DFT results

Formula & Symmetry & System & Functional & Remark & Result & expt. \\
\hline
CdGeBr$_4$Cl$_2$ & - & two-dimensional crystal & r²SCAN & - & CBM effective mass 3.14 m_e & - \\
Cd$_5$SSe$_4$ & R3m & $\mathrm{Al_{Cd}}$ (site 1 of 5), x_Al = 20% & PBEsol+D3 & - & calculated maximum gap around the Fermi energy 0.325 eV; calculated HOMO-LUMO gap 0.000 eV & - \\
intermetallic FeNi$_2$ & I4/mmm & (001) face, t$_{film}$ = 10.6 Å & PBE & - & specific surface energy 2.10 J m⁻² & - \\
PbZnO$_2$ (lead zinc oxide) & P2$_1$/m & (010) face, t$_{film}$ = 16.5 Å & r²SCAN & doubtful: the cells may differ in a second way, such as a distortion that only some of them made, so their differences needn't come from the stated change & ionization potential (IP) 5.03 eV & - \\
intermetallic Cu$_4$Zn & I4/m & - & rSCAN & - & DOS within ~0.2 eV of E$_F$ 0.277 states/eV per atom & - \\
GaAlP$_2$ (gallium aluminum phosphide) & P3m1 & - & PBE & - & cell volume per atom 20.9 Å^3/atom & - \\
HfTi3Si4 & Pm & W substituting for Hf, 1 in 4 & PBE & - & unit cell dimension a 5.053 Å; b-axis length 3.674 Å; c 6.587 Å; average distance from the dopant site to its 7 nearest neighbors 2.642 Å; relative change in mean atomic volume -1.514 % & - \\
intermetallic Li$_2$MgPb & Fm$\bar{3}$m & - & PBEsol+D3(BJ) & doubtful & DOS within ~0.4 eV of E$_F$ 0.224 states/eV per atom & - \\
FeB-type zirconium monogermanide & - & - & LDA & doubtful: it includes the strain energy of another functional's geometry & formation energy -0.90 eV atom⁻¹ & - \\
GeSc$_2$Se$_2$Te$_2$ & Imm2 & (100) face, t$_{film}$ = 5.6 Å & HSE06 & - & calculated energy gap 1.11 eV & - \\
ZnGePAs & R3m & (11$\bar{2}$0) face, t$_{film}$ = 7.8 Å & PBEsol & - & electron affinity 4.71 eV & - \\
cubic yttrium sesquioxide & Ia$\bar{3}$ & $\mathrm{La_{Y}}$ (site 2 of 2), on 1 of 16 sublattice sites & PBE & - & substitutional energy 0.63 eV & - \\
HfSn3S8 & P-3m1 & sheet, 3 layers & rVV10 & - & ionization potential (IP) 6.72 eV & - \\
ZrSn$_2$S$_6$ (zirconium tin sulfide) & C2/m & two-dimensional crystal, 2-layer stack & rev-vdW-DF2 & - & cleavage energy 0.30 J m⁻² & - \\
ZrHfSe$_2$Te$_2$ & Pm & two-dimensional crystal, 2-layer stack & PBE & doubtful & work function Φ 4.83 eV & - \\
Ga$_2$AlSc$_2$YN$_6$ & Pmm2 & - & RPBE & doubtful: it includes the strain energy of another functional's geometry & E$_{mix}$ (ref. YSc$_3$Ga$_2$N$_6$ and YAl$_3$Ga$_2$N$_6$, both Pmm2) 17.48 meV per atom & - \\
ReTaS$_2$Te$_2$ & Imm2 & - & PBEsol & - & DOS within ~0.4 eV of E$_F$ 0.484 states/eV per atom & - \\
tantalum(III) nitride & - & thin (10$\bar{1}$0)-oriented layer, ≈8 Å thick, Ta → W substitution at the outermost Ta sites & revPBE & - & DOS within ~0.2 eV of E$_F$ 0.753 states/eV per atom & - \\
scheelite-type lead molybdenum oxide & - & (001) face, t$_{film}$ = 15.4 Å & HSE06@PBE & - & calculated smallest direct gap 4.223 eV & - \\
Sb4Se3Te3 & P-1 & - & PET-OMAD-S (machine-learned potential) & - & isotropic shear modulus μ (Hill approximation) 16.33 GPa; Young's modulus (Voigt–Reuss–Hill average) 41.82 GPa; Poisson's ratio (Hill) 0.281; polycrystalline P-wave velocity 2.901 km s⁻¹; aggregate shear-wave velocity V$_S$ 1.602 km s⁻¹; Debye temperature from elastic constants 173.2 K & - \\
WIrO$_4$ (tungsten iridium oxide) & Cmmm & $\mathrm{In_{W}}$, on 1 of 4 sublattice sites & PBE & - & unit cell dimension a 6.572 Å; b-axis length 6.662 Å; c 3.160 Å; average distance from the dopant site to its 6 nearest neighbors 2.176 Å; relative change in mean atomic volume 1.704 % & - \\
Na$_3$AuS$_2$ (sodium gold sulfide) & R$\bar{3}$c & $\mathrm{V_{S}}^{×}$, supercell size: 24 atoms, reference: pure elements & PBEsol & - & E$_f$ 2.75 eV & - \\
Sn$_2$S$_3$Se & Imm2 & (110) face, t$_{film}$ = 5.2 Å & HSE06@PBE & - & calculated energy gap 1.97 eV & - \\
WMoSe4 & P-6m2 & neutral Mo vacancy, 24-atom cell & LDA (VWN) & - & calculated maximum gap around the Fermi energy 0.207 eV; calculated HOMO-LUMO gap 0.000 eV & Mo0.5W0.5Se2 (monolayer, P63/mmc): optical gap = 1.57 eV (monolayer, 300 K, photoluminescence) \\